Formula & Space group & Case & Method & Remark & Result & experiment \\
\hline
chlorogermane (GeH₃Cl) & Cmc2₁, #36 & - & rVV10 & - & atomic volume 14.9 A^3/atom & - \\
ICl3 & P-1 & at 1.5 GPa & HSE06+D3 & - & longest I–X distance (X = first-shell neighbor) 2.348 Å; relative volume variation -14.91 % & - \\
HgB₂GeO₆ & R3̄, #148 & - & PBEsol & - & harmonic average of the effective mass of holes over crystal directions 1.713 m_e & - \\
NaAlSe2 & P-3m1 & - & DD-r2SCANH & - & theoretical smallest valence-to-conduction band gap at the same k-point 3.744 eV & - \\
In₇Te₁₀ & R32, #155 & at 1.5 GPa & r2SCAN & - & relative volume variation -7.197 % & - \\
AsInPbCl₆ & P312, #149 & - & r2SCAN & - & harmonic average of the effective mass of holes over crystal directions 0.544 m_e & - \\
Hf₆PtAl₂ & P6̄2m, #189 & +1.6% uniaxial strain along [1-100] & r2SCAN & - & average transverse strain -0.476 % & - \\
Mg₂Sc₂Pt₃ & R3̄m, #166 & +3% biaxial strain in the (0001) plane & r2SCAN & - & unit-cell parameter a 4.716 Å; lattice constant c 20.92 Å; crystallographic density Dx 8.950 g/cm³; average nearest-neighbor distance 2.660 Å; minimum distance from Pt to its nearest neighbors 2.636 Å; longest Pt–X distance (X = first-shell neighbor) 3.172 Å & - \\
C₂H₄Sb₄ & Cc, #9 & at 3 GPa & PET-MAD-S 1.6+D3(BJ) (machine-learned potential) & - & atomic volume 15.8 A^3/atom & - \\
Nb3Si5C8 & P3m1 & at 6 GPa & r2SCAN & - & DOS within ~0.4 eV of EF 0.329 states/eV per atom & - \\
Y₂Mn₃NiSi₄ & P4̄m2, #115 & - & HISS & doubtful & atomic volume 17.0 A^3/atom & - \\
pentafluorophenylsilver (AgC₆F₅) & Cmcm, #63 & - & rev-vdW-DF2 & - & formation enthalpy -0.63 eV atom⁻¹ & - \\
ε-Fe2N-type ditungsten carbide & - & +1.6% uniaxial strain along [0001] & HSE12s & - & DOS within ~0.2 eV of EF 0.486 states/eV per atom & - \\
Sr₂Ca₂Bi₂Se & I4/mmm, #139 & - & OFR2 & doubtful: it includes the strain energy of another functional's geometry & formation enthalpy -1.25 eV atom⁻¹ & - \\
Mg₂GeS₄ & P3̄m1, #164 & on the lattice of Mg2SiS4 & PBEsol & - & bulk modulus B 62 GPa & - \\
OsC₄O₄ & Ibam, #72 & - & rev-vdW-DF2 & - & harmonic average of the effective mass of holes over crystal directions 2.163 m_e & - \\
InGa₄N₄Sb & Cm, #8 & - & SevenNet-l3i5 (machine-learned potential) & - & atomic volume 15.3 A^3/atom & - \\
C6H6N2O2Te & P-1 & - & MACE-MPA-0+D3(BJ) (machine-learned potential) & - & formation enthalpy -0.16 eV atom⁻¹ & - \\
MgGa₂S₂Se₂ & P1, #1 & - & PBEsol & - & formation enthalpy -0.84 eV atom⁻¹ & - \\
Sc2Co9Ga & P4/mmm & - & HSE06 & - & net magnetization 1.17 μ_B/atom & - \\
Al₃BN₃Sb & Amm2, #38 & - & PBEsol & - & atomic volume 13.1 A^3/atom & - \\
Fr₃KBr₄ & Cmmm, #65 & -3% uniaxial strain along [010] & DD-r2SCANH & - & theoretical band gap 6.60 eV & - \\
Sc2RhCu & Fm-3m & - & PET-OMAD-S (machine-learned potential) & - & formation enthalpy -0.64 eV atom⁻¹ & - \\
Ba₃ZnAs₂O & P4/mmm, #123 & - & PBEsol & - & harmonic average of the effective mass of holes over crystal directions 0.242 m_e; C11 51.92 GPa; C12 20.61 GPa; C13 13.26 GPa; C33 139.0 GPa & - \\
Cs₂RbTl₃I₆ & C2/m, #12 & - & MS2 & doubtful & harmonic average of the effective mass of holes over crystal directions 2.931 m_e & - \\
tin monoxide (SnO) & Pmn2₁, #31 & +5.4% shear strain between [001] and [010] & r2SCAN+D3(BJ) & - & average nearest-neighbor distance 2.121 Å; minimum distance from Sn to its nearest neighbors 2.120 Å; longest Sn–X distance (X = first-shell neighbor) 2.136 Å & - \\
Zr₅Ni₄Al & P4/m, #83 & - & EAM (force field) & - & atomic volume 16.9 A^3/atom & - \\
bismuth oxyfluoride (BiOF) & R3̄m, #166 & - & PBEsol & - & atomic volume 15.3 A^3/atom & BiOF (P4/nmm): volume 14.57 Å³/atom (diffraction) \\
C₆H₁₀S₂ & P2₁/c, #14 & -1.5% biaxial strain in the (001) plane & r2SCAN+D3(BJ) & - & atomic volume 10.3 A^3/atom & - \\
erbium phosphate (ErPO₄) & I4₁/amd, #141 & - & PBEsol & - & atomic volume 11.8 A^3/atom & volume 11.73 Å³/atom (diffraction) \\
IrSnS₄ & P2/m, #10 & - & rVV10 & - & atomic volume 20.2 A^3/atom & - \\
CaHgAl₄Ge₂ & R3̄m, #166 & - & r2SCAN & - & DOS within ~0.2 eV of EF 0.147 states/eV per atom & - \\